Benchmark for double perovskite LiBa2OsO6

Curie-Weiss temperature. Calculations give 197 K with DFT-r2SCAN. In the lab it is -40 K (double perovskite) and -40.5 K (from the magnetic susceptibility).

Volume. Calculations give 13.28 Å³/atom with DFT-r2SCAN, 13.04 Å³/atom with DFT-PBEsol, 13.3 Å³/atom with r2SCAN+U, 13.58 Å³/atom with DFT-PBE, 12.99 Å³/atom with PET-OMAD-S (machine-learned potential) and 13.78 Å³/atom with PET-OMat-S (machine-learned potential). Experiment gives 13.31 Å³/atom (diffraction).

Lattice constant a. Calculations give 7.979 Å with DFT (LDA), 8.049 Å with DFT-PBEsol, 8.092 Å with DFT-r2SCAN and 8.182 Å with DFT-PBE. Measurements give 8.083 Å (90 K, time-of-flight neutron powder diffraction) and 8.105 Å (diffraction).